Calculated properties

[DFT-r2SCAN] TaOCl2 (space group P6/mmm): magnetic moment = 0.00 μ_B/atom
[DFT-HSE06] RhTeCl (space group C2/m): calculated minimum vertical gap between the valence and conduction bands = 1.72 eV; vs measured: band gap 0.7 eV (295 K, transmission EELS excitation onset)
[DFT-HSE06] Hf2N2Te (space group I4/mmm): calculated minimum vertical gap between the valence and conduction bands = 1.82 eV
[r2SCAN+U] Co11VO16 (space group R-3m): mass density = 5.90 g/cm^3, energy relative to competing phases = 28 meV atom⁻¹
[r2SCAN+U] CrO2 (space group I-42d): mass density = 2.78 g/cm^3, density of states at the Fermi level = 0.06 per eV per atom; vs measured: CrO2 (P42/mnm): density 4.9 g/cm³
[DFT-r2SCAN] Sm3InC (space group Pm-3m): mass density = 7.45 g/cm^3, energy relative to competing phases = -75 meV atom⁻¹, density of states at the Fermi level = 0.20 per eV per atom
[r2SCAN+rVV10] K2PtAs2 (space group Cmmm): formation energy per atom = -0.53 eV atom⁻¹
[r2SCAN+rVV10] Cs2RaSrI6 (space group P2_1/c): formation energy per atom = -1.89 eV atom⁻¹
[r2SCAN+rVV10] Tl2Hg3Se3S (space group P-1): formation energy per atom = -0.33 eV atom⁻¹
[DFT-PBEsol] Ba3In3Ge20 (space group Pm-3n): magnetic moment = 0.00 μ_B/atom
[DFT-HSE06] SrHgHf2O6 (space group R32): calculated minimum vertical gap between the valence and conduction bands = 3.23 eV
[r2SCAN+rVV10] RbCuF3 (space group I4/mcm): V/N = 13.8 Å³/atom